{"compound": "LiAsF6", "space_group": "R-3", "system": "+1.6% biaxial strain in the (0001) plane", "experiment": "unstrained LiAsF6 (R-3): a = 5.016, c = 13.028 Å (powder XRD)", "method": "r2SCAN", "remark": "doubtful: two programs disagree under PBEsol", "a-axis length [Å]": 4.966}
{"compound": "tetragonal Au6CoSi", "space_group": "#123", "method": "LDA", "remark": "doubtful", "a-axis length [Å]": 4.062, "lattice constant c [Å]": 7.619}
{"compound": "spinel Rh2CuS4", "space_group": "#227", "experiment": "a = 9.79 Å (spinel)", "method": "PBE", "remark": "doubtful", "a-axis length [Å]": 9.898}
{"compound": "rhombohedral Au2Eu2Ba", "space_group": "#148", "method": "PBE+U", "a-axis length [Å]": 9.793, "lattice constant c [Å]": 18.62}
{"compound": "orthorhombic ZnMgO2", "space_group": "#59", "system": "+2.4% uniaxial strain along [001]", "method": "r2SCAN", "a-axis length [Å]": 2.994, "unit-cell edge length b [Å]": 4.191, "lattice constant c [Å]": 12.28, "volumetric mass density [g cm⁻³]": 5.246, "mean distance to the closest neighbouring atom [Å]": 2.096, "shortest center-to-vertex distance in the O coordination polyhedron [Å]": 2.096}
{"compound": "trigonal Mo2Nb2SSe7", "space_group": "#156", "method": "PBE+D3(BJ)", "a-axis length [Å]": 3.335, "lattice constant c [Å]": 25.06, "volumetric mass density [g cm⁻³]": 6.621, "mean distance to the closest neighbouring atom [Å]": 2.539, "shortest center-to-vertex distance in the Mo coordination polyhedron [Å]": 2.538, "distance from Mo to its farthest first-shell neighbor [Å]": 2.539}
{"compound": "HgZn3S2Se2", "space_group": "Cm", "system": "-1.5% uniaxial strain along [100]", "method": "r2SCAN", "a-axis length [Å]": 26.64, "unit-cell edge length b [Å]": 3.987, "lattice constant c [Å]": 6.986, "volumetric mass density [g cm⁻³]": 5.715, "mean distance to the closest neighbouring atom [Å]": 2.391, "shortest center-to-vertex distance in the Hg coordination polyhedron [Å]": 2.515}
{"compound": "orthorhombic CrNbZrN3", "space_group": "#44", "system": "-2.25% biaxial strain in the (001) plane", "method": "PBEsol", "a-axis length [Å]": 3.005, "unit-cell edge length b [Å]": 4.298, "lattice constant c [Å]": 9.367, "volumetric mass density [g cm⁻³]": 7.636, "mean distance to the closest neighbouring atom [Å]": 2.104, "shortest center-to-vertex distance in the Nb coordination polyhedron [Å]": 2.121}